DFT results

Task: estimate the optB88-vdW result for HfNb2MoN4 (space group P2/m) (+2% biaxial strain in the (001) plane).
Answer: density of states within about 0.2 eV of the Fermi energy 0.314 states/eV per atom

As measured, unstrained MnCl2 (R-3m) has a bulk modulus of 17.8 GPa.
Task: estimate the SevenNet-0+D3(BJ) (machine-learned potential) result for MnCl2 (space group P42/nmc) (lattice fixed to that of ZnCl2).
Answer: bulk modulus K 27 GPa

Task: estimate the DFT (PBE) result for BiAg2Au (space group P-6m2).
Answer: volume 21.9 Å³/atom

When GaInO3 (P63/mmc) is measured, the volume is 11.42 Å³/atom (diffraction).
Task: estimate the SevenNet-0 (machine-learned potential) result for GaInO3 (space group R3c).
Answer: volume 11.5 Å³/atom

Task: estimate the r2SCAN meta-GGA result for In2NP (space group P-3m1) (remark: doubtful: it includes the strain energy of another functional's geometry).
Answer: ΔHf 0.35 eV atom⁻¹

Task: estimate the MACE-MPA-0 (machine-learned potential) result for Ga4InAuSe8 (space group F-43m).
Answer: minimum optical phonon frequency ω_min at the Γ point (imaginary modes negative) 29.95 1/cm

Q: What does DFT (PBE) give for LaOH (space group Fddd) (at 9 GPa)?
A: The hole conductivity effective mass (directional harmonic mean) is 1.121 m_e.

Task: estimate the DFT-LDA result for ordered SrSn0.5Ge0.5F4 (space group P4mm).
Answer: calculated minimum direct band gap 3.608 eV

Q: What does DFT (PBE) give for GaAlAsP (space group Pm) (-4.5% uniaxial strain along [010])?
A: The hole conductivity effective mass (directional harmonic mean) is 0.226 m_e.

Task: estimate the r2SCAN meta-GGA result for TiPt3Si4 (space group Pm).
Answer: volume 15.3 Å³/atom

Task: estimate the SevenNet-0 (machine-learned potential) result for ordered Hf0.25Zr0.75O2 (space group P-4m2).
Answer: volume 11.6 Å³/atom

Task: estimate the mBJ result for ordered Ge0.5Si0.5O2 (space group P2) (-1% axial strain in the [001] direction).
Answer: calculated minimum direct band gap 6.958 eV

Task: estimate the HSEsol result for BaSrZrTiO6 (space group P42/mmc) (remark: doubtful: it includes the strain energy of another functional's geometry).
Answer: energy relative to the F-43m ordering -2.003 meV atom⁻¹

Q: What does DFT (PBE) give for Hg2As3I (space group C2/c)?
A: The volume is 28.5 Å³/atom.

Q: What does PET-MAD-S 1.6 (machine-learned potential) give for ordered Mg0.5Cd0.5S (space group P4/mmm)?
A: The volume is 19.1 Å³/atom.

Q: What does DFT (PBEsol) give for WO3 (space group Pm-3m) (-1% biaxial strain in the (110) plane)?
A: The strain energy Es is 3.951 meV atom⁻¹ and the half-trace of the in-plane stress tensor (compression negative) is -4.658 GPa.